MoCaO3 in No. 57
functional: vdW-DF3-opt2
volume: 11.8 Å³/atom
experimental value: MoCaO3 (Pnma): volume 11.84 Å³/atom (diffraction)

BaNiInO4 in Pnma
functional: r2SCAN+U
volume: 14.2 Å³/atom

SnCo3Sc3Si2 in No. 189
functional: r2SCAN
volume: 16.0 Å³/atom

Cr3CoNiSiC in F-43m
functional: r2SCAN
volume: 10.8 Å³/atom

Bi2Hg3P4 in No. 6
functional: r2SCAN+rVV10
volume: 25.5 Å³/atom

Cr4Si3 in Cmcm
functional: r2SCAN
volume: 12.9 Å³/atom

Pt2AgO2 in No. 74
functional: r2SCAN
volume: 14.5 Å³/atom

Rb2CuVO4 in C2/m
functional: r2SCAN
volume: 19.2 Å³/atom

RhZn2BiO5 in No. 11
functional: r2SCAN+rVV10
volume: 12.8 Å³/atom

NbYO3 in No. 62
functional: r2SCAN
volume: 12.8 Å³/atom

beta-tin monosulfide
functional: r2SCAN+rVV10
volume: 23.9 Å³/atom
experimental value: SnS (Pnma): volume 24.54 Å³/atom (diffraction)

AuSn2SiAs3 in Pc
functional: r2SCAN+rVV10
volume: 23.1 Å³/atom

Li2Y2FeS5 in I4/mmm
functional: r2SCAN
volume: 20.1 Å³/atom

lithium triborate in No. 4
functional: r2SCAN
volume: 7.2 Å³/atom
experimental value: LiB3O5 (Pna21): volume 9.11 Å³/atom (198 K, diffraction)

MnB2O4 in Pbcn
functional: r2SCAN+U+rVV10
volume: 10.0 Å³/atom

Pd2NpSb in No. 194
functional: r2SCAN+rVV10
volume: 20.7 Å³/atom